Crystal & Space group & Case & Method & Remark & Theoretical direct gap Eg,dir [eV] & experiment \\
\hline
Al₂B₃N₅ & R3m & - & PBE & - & 3.674 & - \\
ZnCd₂MgTe₄ & Pm & under 3 GPa pressure & HSE06@PBE & - & 2.025 & - \\
antimony sulfide bromide & Pnma & biaxially strained by +2% in the (010) plane & HSE06@PBE & - & 2.557 & unstrained SbSBr (Pnma): optical gap = 2.2 eV (approximate, light absorption) \\
ScNaO₂ & I4₁/amd & under 3 GPa pressure & rVV10 & - & 3.525 & - \\
HgMg3S2Se2 & Cmm2 & - & LDA (VWN) & - & 1.373 & - \\
wurtzite CdSe & P63mc & +1.5% biaxial strain in the (0001) plane, other dimensions held & HSE06 & - & 1.570 & unstrained CdSe (P63mc): band gap = 1.7 eV (bulk) \\
B1 strontium monoselenide & - & +1.2% [001] uniaxial strain & PBE0 & - & 4.535 & unstrained SrSe (Fm-3m): smallest direct gap = 4.47 eV (single crystal, optical spectra) \\
SnGeSeTe & - & ultrathin sheet, uniaxial strain εxx = -1.6%, x ∥ shortest lattice vector & rev-vdW-DF2 & - & 0.751 & - \\
zinc-blende Si₀.₅Ge₀.₅ & - & - & GFN1-xTB (tight binding) & - & 1.857 & - \\
Bi₃SbTe₆ & R3m & biaxially strained by -0.5% in the (0001) plane & HSE03 & - & 0.592 & - \\
wolframite-type ScTaO4 & P2/c & +0.8% biaxial strain in the (100) plane & vdW-DF-cx & - & 4.082 & - \\
GeBi₄Te₇ & P-3m1 & -1% [0001] uniaxial strain & HSE06 & - & 0.673 & unstrained GeBi4Te7 (P-3m1): band gap = 0.21 eV (electrical resistivity) \\
ordered Mg₀.₅Cd₀.₅Cl₂ & - & ultrathin sheet & HSE06 & - & 5.823 & - \\
1T-HfS2 & P-3m1 & -1% biaxial strain in the (0001) plane & GW (G0W0@PBE) & - & 2.710 & - \\
Sc₃BiSe₂Te₄ & R3m & - & PBE+D3(BJ) & doubtful: the gap is so narrow that the bands may be crossed or inverted & 0.693 & - \\
HfGe₃Si₂N₈ & Pm & - & HSE06@PBE & - & 3.788 & - \\
pyrochlore lanthanum zirconium oxide & - & +4.5% [001] uniaxial strain & PBE & - & 3.854 & - \\
ordered W₀.₅Mo₀.₅S₂ & - & ultrathin sheet, uniaxially strained in-plane by +3%, normal to a shortest lattice vector & GFN1-xTB (tight binding) & - & 1.592 & - \\
GaInO₃ & R3c & [1-100]–[11-20] shear strain: +5.4% & PBE0@PBE & - & 3.989 & unstrained GaInO3 (β-Ga2O3 type, C2/m): band gap = 3.3 eV (approximate) \\
yttrium monoaluminate & R-3c & biaxially strained by -0.5% in the (0001) plane & r²SCAN & - & 5.820 & - \\
beta-quartz silicon(IV) oxide & - & biaxially strained by -3% in the (0001) plane & HSE06@PBE & - & 7.488 & unstrained SiO2 (P42/mnm): optical gap = 8.75 eV (single crystal, 290 K, optical absorption threshold) \\
lonsdaleite (carbon) & - & - & GW (G0W0@LDA) & - & 6.734 & C (diamond, Fd-3m): smallest direct gap = 7.3 eV (Γ25'v to Γ15c) \\
BST 50/50 & Cm & biaxially strained by -3% in the (001) plane & PBE & - & 2.571 & BaSrTi2O6 (alloy, Pm-3m): smallest direct gap = 3.96 eV (film, optical transmittance) \\
Ta₂Ba₂O₇ & Imma & biaxially strained by +1.5% in the (010) plane & HSE06@PBE & - & 5.099 & - \\